ε-NTi2
functional: PBE
volume: 12.4 Å³ per atom
experimental value: volume 12.37 Å³/atom (diffraction)